DFT results

Task: estimate the revTPSS result for monoclinic Zr3HfSe4S4 [C2] (remark: doubtful: it includes the strain energy of another functional's geometry).
Answer: ΔE_mix vs. C222 HfZr3S8 and C222 HfZr3Se8 16.33 meV atom⁻¹

Task: estimate the DFT-LDA result for Cu substituting for Co (next to 8 Co and 4 Ta) in TaNbCo6 [P4/mmm] (16.7% Cu) (remark: doubtful: the average over energy may be far from the value at the Fermi level itself, and can even change the other way).
Answer: density of states within about 0.4 eV of the Fermi energy 0.801 states/eV per atom

Task: estimate the r2SCAN meta-GGA result for Sb_Sn in monoclinic SnGe2Te3 [Cm] (on 1 of 4 sublattice sites) (remark: doubtful).
Answer: c 10.62 Å, ⟨dNN⟩ (dopant site, 6-fold coordination) 3.171 Å and per-atom volume change ΔV/V0 -1.238 %

Task: estimate the DFT (PBEsol) result for cubic InLi3 [Fm-3m].
Answer: unit cell dimension a 6.588 Å

Q: What does revTPSS give for the (110) α-CsCl surface [Pm-3m] (film thickness 8.6 Å)?
A: The CBM depth below vacuum is 0.79 eV.

Task: estimate the HSE06@PBE result for the (11-20) trigonal PtCs2C2 surface [P-3m1] (film thickness 8.4 Å).
Answer: calculated Eg 1.47 eV

Task: estimate the DFT (PBEsol) result for Cu_Co (site 2 of 4) in orthorhombic AlCo8NbTi2 [Pmm2] (on 1 of 16 sublattice sites).
Answer: density of states within about 0.4 eV of the Fermi energy 1.297 states/eV per atom, spin polarisation near the Fermi level -0.46 % and largest atomic spin magnetic moment 0.016 μB

Task: estimate the optB88-vdW result for the (100) tetragonal Cd2SnF6 surface [I4/mmm] (film thickness 5.9 Å).
Answer: CBM depth below vacuum 4.40 eV

Q: What does DFT (PBEsol) give for tetragonal TiSrO3 [I4/mcm]?
A: The mean atomic volume is 11.8 Å3/atom.
In the lab, it shows a volume of 11.84 Å³/atom (diffraction).

Q: What does DFT (PBE) give for rhombohedral Al4CuRu [R-3m]?
A: The density of states within about 0.2 eV of the Fermi energy is 0.372 states/eV per atom.

Task: estimate the PBE+D3(BJ) result for Zn_Ga (next to 1 As and 3 Sb) in monoclinic Al3Ga2As4Sb [Cm] (on 1 of 6 sublattice sites) (remark: doubtful: it includes the strain energy of another functional's geometry).
Answer: ΔE_sub 0.29 eV

Q: What does DFT-LDA give for Mn2IrPt [C2/m] (remark: not the ground state)?
A: The magnetization M is 0.62 Bohr magnetons per atom.

Q: What does HSE06@PBE give for monoclinic SnGeBr2I2 [P2/m]?
A: The calculated Eg is 2.29 eV.

Task: estimate the DFT (PBEsol) result for hexagonal close-packed Li.
Answer: unit cell dimension a 3.052 Å, c 4.975 Å, density 0.574 g/cm³, nearest-neighbor distance averaged over all atoms 3.048 Å and Li–neighbour distance averaged over the 12 closest atoms 3.050 Å
As measured, Li (P63/mmc) has a = 3.111 Å (hexagonal) and a density of 0.544 g/cm³ (hcp, 78 K, X-ray diffraction).

Q: What does HSE06@PBE give for N_O (site 2 of 4) in monoclinic ZrHfO4 [Pc] (6.25% N-doped)?
A: The calculated widest band gap in the vicinity of the Fermi level is 3.259 eV, the calculated HOMO-LUMO energy gap ΔEHL is 1.931 eV, the total spin moment per cell is 1 μB and the largest atomic spin magnetic moment is 0.234 μB.

Task: estimate the DFT (PBE) result for hexagonal LiNa3S4 [P-6m2] (remark: doubtful: it includes the strain energy of another functional's geometry).
Answer: formation enthalpy -0.84 eV/atom

Q: What does RPBE give for the (100) orthorhombic CoW2B2 surface [Immm] (film thickness 7.9 Å) (remark: doubtful: it includes the strain energy of another functional's geometry)?
A: The surface energy γ is 3.83 J/m^2.

Task: estimate the DFT-LDA result for a (11-20)-oriented slab of YNaF4 (~8 Å thick ({110} of the parent cubic lattice), outermost Y replaced by Sb).
Answer: E_vac − E_VBM 6.80 eV

Task: estimate the PBE+D3(BJ) result for the (100) orthorhombic Ga2InN3 surface [Cmc2_1] (film thickness 14.9 Å).
Answer: E_vac − E_VBM 6.04 eV

Task: estimate the PBE+D3(BJ) result for Ta_Hf (site 3 of 4) in trigonal Hf4S2Se3Te3 [P3m1] (on 1 of 12 sublattice sites) (remark: doubtful).
Answer: density of states within about 0.4 eV of the Fermi energy 0.257 states/eV per atom

Q: What does r2SCAN meta-GGA give for the (100) β-GaInO3 surface (film thickness 6.4 Å)?
A: The CBM depth below vacuum is 4.42 eV.

Task: estimate the DFT (PBEsol) result for the (001) cubic TaC surface (film thickness 11.1 Å).
Answer: vacuum work function 3.73 eV
Experimentally, it has a work function of 4.3 eV ((001) face, experiment quoted from Aizawa).

Q: What does PET-OMat-S+D3(BJ) (machine-learned potential) give for the (110) B3 ZnO surface (film thickness 9.8 Å)?
A: The surface energy γ is 1.22 J/m^2.

Q: What does PBE+D3(BJ) give for an isolated sheet of monoclinic ZnMgCl4 [C2/m] (4 ML)?
A: The cleaving energy is 0.21 J/m^2.